Computed values

According to HSE06+D3, L12 FePd3 (Pm-3m) has a total magnetic moment per atom of 1.16 μB/atom. Measurements on FePd3 (Pm-3m) find a saturation moment per atom of 1.09 μB (experimental moment per formula unit). According to PBE+D3, A15 Nb3Pb (No. 223) has a total magnetic moment per atom of 0.00 μB/atom.